Simulation summary

Formula & Space group & Case & Functional & Remark & Total magnetic moment per atom [μB per atom] & measured \\
\hline
PdNi5 & P-3m1 & (11-20) surface, 7.6 Å film & DFT-r2SCAN & - & 0.67 & - \\
nickel molybdate & Cmcm & (110) surface, d$_{slab}$ = 14.1 Å & HISS & - & 0.33 & - \\
CoCu$_{2}$Ni & P$\bar{6}$m2 & (11$\bar{2}$0) surface, d$_{slab}$ = 3.7 Å & HISS & doubtful: the cells may be in different spin or electronic states, so their differences needn't come from the stated change & 0.74 & - \\
Ba$_{6}$N$_{6}$OOsRu & R3 & - & DFT-r2SCAN & doubtful: the cells may be in different spin or electronic states, so their differences needn't come from the stated change & 0.27 & - \\
MnFe4Ni5 & P4/m & (110) surface, 11.7 Å film & DFT-r2SCAN & - & 1.93 & - \\
CoHfPt$_{2}$ & I4/mmm & (100) surface, d$_{slab}$ = 7.8 Å & DFT-HSE06 & - & 0.35 & - \\
CoMnO$_{4}$ & C2/m & - & r²SCAN+D3(BJ) & - & 0.67 & - \\
inverse Heusler Fe2CoSi & F-43m & - & r²SCAN-L & - & 1.25 & saturation moment per atom 1.22 μB (polycrystal, 5 K, SQUID magnetometry at 5 T) \\
Fe$_{6}$Ge$_{6}$Mg & P6/mmm & - & DFT-r2SCAN & - & 1.04 & - \\
Al$_{6}$Co$_{2}$Ni$_{3}$Pt & P2/m & (100) surface, d$_{slab}$ = 12.2 Å & r²SCAN+rVV10 & - & 0.18 & - \\
CrLi$_{2}$NaO$_{4}$ & I$\bar{4}$2m & (100) surface, d$_{slab}$ = 10.0 Å & DFT-r2SCAN & - & 0.12 & - \\
Pd$_{2}$Ti$_{3}$ & P4/mmm & - & DFT-HSE06 & - & 0.36 & - \\
S$_{4}$SnV & Imma & (110) surface, d$_{slab}$ = 7.4 Å & DFT-HSE06 & doubtful & 0.11 & - \\
Fe$_{5}$Ga & C2/m & (100) surface, d$_{slab}$ = 10.3 Å & DFT-PBEsol & - & 1.93 & - \\
As$_{2}$EuRu$_{2}$ & I4/mmm & (101) surface, d$_{slab}$ = 7.7 Å & DFT-HSE06 & - & 1.57 & - \\
AlGdNi & P$\bar{6}$2m & - & DFT-PBEsol & - & 2.38 & - \\